Calculated properties

C4 Si3 Ta1 (space group P3m1, No. 156) / PET-OMat-S (machine-learned potential) / formation energy -0.1 eV per atom
Hf1 Si4 Ti2 Zr1 (space group Pm, No. 6) / DFT (PBEsol) (remark: doubtful: it includes the strain energy of another functional's geometry) / formation energy -0.9 eV per atom
Br3 Cl3 Cs2 Pb2 (space group Fmmm, No. 69) / DFT-LDA (remark: doubtful: it includes the strain energy of another functional's geometry) / formation energy -1.6 eV per atom
Ti2WVO8 (space group Cm) / r2SCAN meta-GGA (remark: doubtful: it includes the strain energy of another functional's geometry) / formation energy -2.8 eV per atom
Cd2 S4 Se1 Zn3 (space group R3m, No. 160) / r2SCAN meta-GGA / formation energy -0.9 eV per atom
pyrite palladium diselenide / r2SCAN meta-GGA (remark: doubtful: it includes the strain energy of another functional's geometry) / formation energy -0.3 eV per atom
2H-tin(IV) sulfide (space group P3̄m1, No. 164) / PBE+D3(BJ) / formation energy -0.5 eV per atom; vs experiment: formation enthalpy -153.6 kJ/mol (298 K)
orthorhombic MgSiN2 (space group Pna21) / r2SCAN meta-GGA (remark: doubtful: it includes the strain energy of another functional's geometry) / formation energy -1.4 eV per atom
ordered SnS₁.₅Te₀.₅ (space group Pm, No. 6) / PET-OMat-S (machine-learned potential) (remark: doubtful: it includes the strain energy of another functional's geometry) / formation energy -0.3 eV per atom
Ga2 Se1 Te3 Tl2 (space group Cmcm, No. 63) / MACE-MPA-0 (machine-learned potential) / formation energy -0.4 eV per atom
As1 Cl1 Cu1 Sc1 (space group R3m, No. 160) / PET-OMat-S (machine-learned potential) (remark: doubtful: it includes the strain energy of another functional's geometry) / formation energy -0.8 eV per atom
Hf1 N8 Nb4 Zr3 (space group P6̄m2, No. 187) / r2SCAN meta-GGA / formation energy -1.6 eV per atom
Hf1 O8 Ti1 V2 (space group Immm, No. 71) / DFT (PBEsol) / formation energy -2.9 eV per atom
Hf3Se5S, sheet / MACE-MPA-0 (machine-learned potential) / formation energy -1.4 eV per atom
spinel ZnFe2O4 (space group Fd-3m) / DFT (PBEsol) (remark: not the ground state) / formation energy -1.3 eV per atom; vs experiment: formation enthalpy -1171.6 kJ/mol (298 K)
SnSi2C3 (space group Imm2) / PET-MAD-S 1.6 (machine-learned potential) / formation energy 0.1 eV per atom
As1 Mo1 P1 (space group Cm, No. 8) / PET-MAD-S 1.6 (machine-learned potential) / formation energy -0.4 eV per atom
Ru3 Sb1 (space group Pm3̄m, No. 221) / DFT (PBE) (remark: doubtful: it includes the strain energy of another functional's geometry) / formation energy 0.3 eV per atom
Ga1 In1 P1 Sb1 (space group Cm, No. 8) / PET-OMAD-S (machine-learned potential) / formation energy -0.1 eV per atom
Li1 Mn2 Na1 S4 (space group Pmm2, No. 25) / r2SCAN meta-GGA (remark: not the ground state; doubtful: it includes the strain energy of another functional's geometry) / formation energy -1.1 eV per atom
KAlF₄ (potassium aluminum tetrafluoride) (space group I4̄m2, No. 119) / SevenNet-l3i5+D3(BJ) (machine-learned potential) / formation energy -3.3 eV per atom
Ag3 Nb1 S4 (space group P4̄3m, No. 215) / PET-OMAD-S (machine-learned potential) / formation energy -0.5 eV per atom
Al1 In1 S3 (space group Cm, No. 8) / PBE+D3 (remark: doubtful: it includes the strain energy of another functional's geometry) / formation energy -0.9 eV per atom
γ-lithium aluminum oxide / SevenNet-l3i5+D3(BJ) (machine-learned potential) / formation energy -2.8 eV per atom; vs experiment: formation enthalpy -1190 kJ/mol (298 K, Kubaschewski's thermochemical tables)